Calculated properties

Compound; Space group; Functional; Cell volume per atom [A^3/atom]; observed
antimony(III) oxide fluoride; Pca21, no. 29; HSE06+D3; 15.7; SbOF (Pnma): volume 16.62 Å³/atom (diffraction)